{"compound": "monoclinic Sb4O5Br2", "space_group": "#14", "method": "r2SCAN+rVV10", "V/N [Å³ per atom]": 20.5, "lab value": "volume = 20.61 Å³/atom (293 K, diffraction)"}
{"compound": "tetragonal MgCd4Se5", "space_group": "#82", "method": "r2SCAN+rVV10", "density ρ [g/cm³]": 5.17, "E_hull (compound itself excluded from the hull) [meV atom⁻¹]": 6, "cohesion energy [eV/atom]": 2.93}